Computed values

Crystal	Space group	System	experimental value	Functional	Remark	Result
Hg<sub>2</sub>Zn<sub>3</sub>S<sub>2</sub>Te<sub>3</sub>	No. 8	-	-	GGA-PBEsol	-	average volume per atom 26.9 Å^3/atom
InAl<sub>4</sub>As<sub>3</sub>Sb<sub>2</sub>	No. 8	-	-	PW91	-	theoretical band-gap energy 0.53 eV
rock-salt PbSe	-	-	volume = 28.67 Å³/atom (298 K, diffraction)	PET-MAD-S 1.6 (machine-learned potential)	-	average volume per atom 29.6 Å^3/atom
Fe<sub>3</sub>Ni<sub>2</sub>	No. 12	(1 1 0) surface plane, 7.5 Å thin film	-	EAM (force field)	-	surface energy γ 1.79 J/m^2
ordered MoS<sub>1.5</sub>Se<sub>0.5</sub>	No. 2	In incorporated on the Mo sublattice (next to 4 S and 2 Se), 1-in-8 replacement	-	MS2	doubtful	net spin magnetic moment per cell 0.498 Bohr magnetons; maximum atom-resolved spin moment 0.344 Bohr magnetons
ordered InSe<sub>0.75</sub>S<sub>0.25</sub>	No. 156	neutral native Se interstitial, simulation box of 32 atoms	-	PBEsol0	-	theoretical largest energy gap near the Fermi level 1.438 eV; theoretical highest occupied to lowest unoccupied eigenvalue gap 1.438 eV
BiSbN2F2	C2/c	neutral Bi-on-Sb antisite, 24-atom cell	-	PBE+D3(BJ)	-	average nearest-neighbor outward relaxation at the defect site 0.113 Å; largest host-atom relaxation distance 0.204 Å
AgCrTe<sub>2</sub>	No. 160	(11-20) surface plane, 4.1 Å thin film	-	r²SCAN	-	work function 5.07 eV